Calculated properties

[PBEsol] MgCoNi2C in P4/mmm: formation energy = -0.2 eV/atom
[HSE06] VPd7 in I4/mmm, +2% uniaxial strain along [110], other dimensions held (remark: without LO-TO splitting): highest zone-center phonon = 230 cm-1
[rVV10] InSe in C2/m, No. 12 (remark: doubtful: it relaxed to a cell whose proportions differ from the given one's by over 8%): volume = 28 Å³/atom
[LDA] NbS2 in R-3m, -1.5% biaxial strain in the (0001) plane: density of states within about 0.2 eV of the Fermi level = 0.501 states/eV per atom, mean Fermi velocity = 5.101 10⁵ m/s, energy relative to the unstrained cell = 5.482 meV/atom, mean in-plane stress, positive in tension = -3.088 GPa
[LAK] ordered PdIn₀.₅Al₀.₅ in P4/mmm, No. 123: density of states within about 0.2 eV of the Fermi level = 0.320 states/eV per atom
[r²SCAN] Ge₂Sn₇C in R3m, No. 160: density = 5.702 g/cm³, mean distance to the nearest neighbour = 2.561 Å, lattice constant a = 4.312 Å, lattice constant c = 53.61 Å, mean distance from the Sn site to its first shell of neighbours = 2.699 Å
[PBEsol] Ga₅N₃As₂ in R3m, No. 160, at 2.5 GPa (remark: without LO-TO splitting): highest zone-center phonon = 639 cm-1
[PBEsol] RbAg₂Cl₃ in Immm, No. 71: volume = 26 Å³/atom
[r²SCAN] La6TlIn3 in Pmm2: density of states within about 0.4 eV of the Fermi level = 0.897 states/eV per atom, highest zone-centre vibration of the computed cell = 140.9 cm⁻¹, energy of mixing from La3In2 and La3Tl2 in the Immm structure = 1.332 meV/atom
[MACE-MPA-0 (machine-learned potential)] TaPt2 in Cmcm, +0.75% uniaxial strain along [100] (remark: without LO-TO splitting): highest zone-center phonon = 166 cm-1
[SOGGA11] Cu₂ZrP₂ in P3̄m1, No. 164: volume = 16 Å³/atom
[HSE06] ordered CdSe₀.₂Te₀.₈ in R3m, No. 160, -3% biaxial strain in the (0001) plane, other dimensions held: lowest optical phonon at the zone centre (negative if imaginary) = 20.23 cm⁻¹
[rVV10] GeSn₂S₂Se₄ in P3m1, No. 156: shear modulus (Hill average) = 16.18 GPa, Young's modulus (Hill average) = 42.13 GPa, elastic constant C11 = 96.44 GPa, elastic constant C12 = 33.02 GPa, elastic constant C13 = 21.78 GPa, elastic constant C33 = 30.36 GPa
[PET-OMat-S (machine-learned potential)] BeCu₂BrCl₃ in Cm, No. 8, -0.8% biaxial strain in the (010) plane: volume = 21 Å³/atom
[HSE12s] CdAg in I4₁/amd, No. 141: volume = 19 Å³/atom [measured: CdAg (Pm-3m): volume = 18.46 Å³/atom (diffraction)]
[PET-OMat-S (machine-learned potential)] SrCaSi in P4₂/mmc, No. 131: volume = 34 Å³/atom [measured: SrCaSi (Pnma): volume = 30.63 Å³/atom (diffraction)]